{"formula": "trigonal ordered Sn0.75Si0.25", "sg": "P3m1, trigonal", "case": "-3% biaxial strain in the (0001) plane", "xc": "SCAN", "volume [Å³ per atom]": 29.8}
{"formula": "Ta3W4", "sg": "R3", "case": "+1.5% shear strain between [1-100] and [11-20]", "xc": "r²SCAN", "density of states within about 0.2 eV of the Fermi level [states/eV per atom]": 0.650}
{"formula": "tetragonal Zr2Ni", "sg": "I4/mcm, tetragonal", "case": "at 3 GPa", "measured": "Zr2Ni (CuAl2 (C16) type, I4/mcm) at ambient pressure: a = 6.483, c = 5.267 Å (298 K); Zr2Ni (I4/mcm) at ambient pressure: density 7.234 g/cm³ (single crystal, 293 K)", "xc": "GGA-PBEsol", "lattice constant a [Å]": 6.381, "lattice constant c [Å]": 5.100, "density [g/cm³]": 7.713, "mean distance to the nearest neighbour [Å]": 2.656, "shortest distance from Ni to its first shell of neighbours [Å]": 2.550, "longest distance from Ni to its first shell of neighbours [Å]": 2.709}
{"formula": "tetragonal Pd5TlSe", "sg": "P4/mmm, tetragonal", "xc": "LDA", "volume [Å³ per atom]": 16.0}
{"formula": "tetragonal molybdenum dioxide", "measured": "volume 11.02 Å³/atom (diffraction)", "xc": "GGA-PBE", "volume [Å³ per atom]": 11.6}
{"formula": "NaCl-type indium(III) phosphide", "measured": "InP (zinc blende (B3), F-43m): highest zone-centre phonon 306.9 cm⁻¹ (confocal micro-Raman)", "xc": "GGA-PBEsol", "remark": "without LO-TO splitting", "top optical phonon [cm⁻¹]": 173}
{"formula": "ZrSnSe4", "sg": "P-4m2", "xc": "revPBE", "theoretical band gap [eV]": 0.00}
{"formula": "tetragonal PbTiO3", "sg": "P4mm", "case": "+2.4% biaxial strain in the (100) plane, other dimensions held", "xc": "PW91", "theoretical band gap [eV]": 2.01}
{"formula": "TaWMo2N2", "sg": "P21/m", "case": "+3% uniaxial strain along [100]", "xc": "SevenNet-0 (machine-learned potential)", "energy relative to the unstrained cell [meV/atom]": 5.067, "uniaxial stress, positive in tension [GPa]": 4.336}
{"formula": "rhombohedral SnCSi6", "sg": "R3m, rhombohedral", "xc": "GFN1-xTB (tight binding)", "lowest optical phonon at the zone centre (negative if imaginary) [cm⁻¹]": 67.67}
{"formula": "Ge3Si", "sg": "P-6m2", "case": "+1.5% uniaxial strain along [0001]", "xc": "HSEsol", "theoretical smallest direct gap [eV]": 1.029}
{"formula": "rhombohedral ordered Ge0.7Si0.3", "sg": "R3m, rhombohedral", "xc": "GGA-PBEsol", "volume [Å³ per atom]": 22.1}
{"formula": "orthorhombic ordered Sc0.5In0.5N", "sg": "Imma, orthorhombic", "xc": "r²SCAN", "energy of formation [eV per atom]": -1.02}
{"formula": "Li4BN2Cl", "sg": "P4/mmm", "xc": "PET-MAD-S 1.6 (machine-learned potential)", "energy of formation [eV per atom]": -1.03}
{"formula": "trigonal HfSi5C6", "sg": "P3m1, trigonal", "xc": "HSE06", "theoretical band gap [eV]": 1.81}
{"formula": "trigonal SnSi5C6", "sg": "P3m1, trigonal", "case": "+2.4% biaxial strain in the (0001) plane", "xc": "GLLB-SC", "mean electron mass [electron masses]": 0.43}
{"formula": "tetragonal W2NiCuAl4", "sg": "P4/mmm, tetragonal", "case": "+1.6% biaxial strain in the (001) plane, other dimensions held", "xc": "PET-OMat-S (machine-learned potential)", "energy relative to the unstrained cell [meV/atom]": 8.116, "mean in-plane stress, positive in tension [GPa]": 5.898}
{"formula": "trigonal AuCu7In4", "sg": "P-3m1, trigonal", "xc": "r²SCAN", "density [g/cm³]": 9.899, "mean distance to the nearest neighbour [Å]": 2.618, "lattice constant a [Å]": 4.413, "lattice constant c [Å]": 10.95, "mean distance from the Au site to its 8 nearest neighbours [Å]": 2.815}
{"formula": "scheelite-type yttrium arsenate", "xc": "r2SCAN+rVV10", "mean electron mass [electron masses]": 0.50}
{"formula": "monoclinic Si2GeP4", "sg": "P2_1/m, monoclinic", "xc": "PET-MAD-S 1.6 (machine-learned potential)", "energy of formation [eV per atom]": 0.12}
{"formula": "Ga2AlInSb4", "sg": "Pmm2", "case": "+4.5% uniaxial strain along [010]", "xc": "GGA-PBE", "uniaxial stress, positive in tension [GPa]": 2.616}
{"formula": "ordered AlSe0.75S0.25", "case": "two-dimensional crystal", "xc": "GGA-PBEsol", "ionization potential [eV]": 5.98}
{"formula": "tetragonal CrNbTe2O10", "sg": "P4, tetragonal", "xc": "CHGNet 0.3.0 (machine-learned potential)", "remark": "without LO-TO splitting", "top optical phonon [cm⁻¹]": 1144}
{"formula": "monoclinic Sn4Ge2Se3Te3", "sg": "P2/m, monoclinic", "xc": "PET-MAD-S 1.6 (machine-learned potential)", "volume [Å³ per atom]": 28.2}
{"formula": "BiSbSeTe2", "case": "sheet, +3% uniaxial strain along a shortest lattice vector, other dimensions held", "xc": "r²SCAN", "theoretical smallest direct gap [eV]": 1.125}
{"formula": "pyrite-type cobalt diselenide", "case": "+1% uniaxial strain along [111]", "xc": "PET-MAD-S 1.6 (machine-learned potential)", "energy relative to the unstrained cell [meV/atom]": 0.675, "uniaxial stress, positive in tension [GPa]": 1.327}
{"formula": "thallium(I) iodide (TlI)", "case": "two-dimensional crystal", "xc": "GGA-PBE", "electron affinity [eV]": 2.62}
{"formula": "trigonal TaNbMoP3", "sg": "P3m1, trigonal", "xc": "PET-MAD-S 1.6 (machine-learned potential)", "bulk modulus [GPa]": 176}
{"formula": "rhombohedral BaTiO3", "sg": "R3m", "measured": "a = 5.654, c = 6.954 Å (diffraction); BaTiO3 (P4mm): density 6 g/cm³ (300 K)", "xc": "GGA-PBEsol", "lattice constant a [Å]": 5.658, "lattice constant c [Å]": 6.956, "density [g/cm³]": 6.025, "mean distance to the nearest neighbour [Å]": 2.061, "shortest distance from Ti to another atom [Å]": 1.883}
{"formula": "Ti5Co4Sb4", "sg": "R3m", "xc": "GGA-PBE", "energy of formation [eV per atom]": -0.46}
{"formula": "rhombohedral Zn2AsI", "sg": "R3m, rhombohedral", "xc": "vdW-DF-C09", "elastic Debye temperature [K]": 186.3}
{"formula": "BN", "case": "sheet, +2.4% biaxial strain in its plane", "xc": "GFN1-xTB (tight binding)", "remark": "without LO-TO splitting", "top optical phonon [cm⁻¹]": 1117}